Computed values

Ba$_2$YTaF$_{12}$ (No. 21), +2% uniaxial strain parallel to [010] by PET-OMat-S (machine-learned potential) → volume 16.1 Å³/atom
InP (I4/mcm) by MACE-MPA-0 (machine-learned potential) → volume 21.4 Å³/atom [lab value: InP (F-43m): volume 25.27 Å³/atom (diffraction)]